Computed values

Q: What does PBE give for trigonal K2PdC2 (potassium palladium carbide) (P-3m1, No. 164) (+0.5% uniaxial strain along [0001])?
A: The me* is 0.37 m0.

Task: estimate the PBEsol result for trigonal SrGaSiH (P3m1, No. 156).
Answer: atomic volume 18.1 Å^3/atom
Measurements on it find a volume of 19.00 Å³/atom (diffraction).